Ir2CuAl (space group P4/mmm); HSEsol; density of states within about 0.2 eV of the Fermi level 0.684 states/eV per atom; mean Fermi velocity 4.074 10⁵ m/s
VIr (space group C2/m); LDA; calculated band gap 0.00 eV
monoclinic InGaV2O8 (space group No. 12); PBEsol; mean electron effective mass 2.79 m_e
wurtzite GaP (space group P63mc), -0.75% biaxial strain in the (10-10) plane; HSE06; calculated smallest direct gap 2.114 eV; vs observed: GaP (wurtzite, P63mc): band gap = 2.13 eV (nanostructure, 4 K)
Ag3PdCu2Sn2 (space group Amm2); SevenNet-0 (machine-learned potential); volume 17.2 Å³/atom
trigonal CrGa2S4 (space group No. 164), +1.5% biaxial strain in the (0001) plane; r²SCAN+rVV10 (remark: doubtful); lattice constant c 12.04 Å; strain normal to the (0001) plane -0.910 %
cubic LiVCoAl (space group No. 216), -2.4% biaxial strain in the (001) plane; r2SCAN (remark: without LO-TO splitting); highest zone-center phonon frequency 554 cm-1
MgBe4SSe4 (space group I-4m2); PET-MAD-S 1.6 (machine-learned potential); elastic constant C44 46.42 GPa; Poisson's ratio (Hill average) 0.253; longitudinal speed of sound in a polycrystal 5.875 km/s; transverse speed of sound in a polycrystal 3.377 km/s; elastic Debye temperature 424.7 K
gamma′-Ni3Al (space group Pm-3m); HSE06; volume 11.1 Å³/atom
Ba2CoAgN (space group P4/mmm); AM05; density of states within about 0.4 eV of the Fermi level 0.519 states/eV per atom
B2 ScRh (space group No. 221); PBEsol; shear modulus (Hill average) 61.78 GPa; Young's modulus (Hill average) 163.5 GPa; elastic constant C11 238.5 GPa; elastic constant C12 112.0 GPa; elastic constant C44 60.82 GPa; Poisson's ratio (Hill average) 0.323
cubic MnPd7 (space group No. 225), on the lattice of MnFe7; LDA; net magnetic moment 0.58 μB/atom
rhombohedral ordered Mg0.5Cd0.5O (space group No. 166), +2.4% biaxial strain in the (0001) plane, other dimensions held; r2SCAN; calculated band gap 1.78 eV
cubic PdSn2 (space group No. 225); vdW-DF2; lowest optical phonon at the zone centre (negative if imaginary) 92.85 cm⁻¹
orthorhombic La2P (space group No. 58); WC; density of states within about 0.2 eV of the Fermi level 1.166 states/eV per atom
cubic K2WO4 (space group No. 227); r2SCAN; hole mass (harmonic mean over directions) 3.054 m_e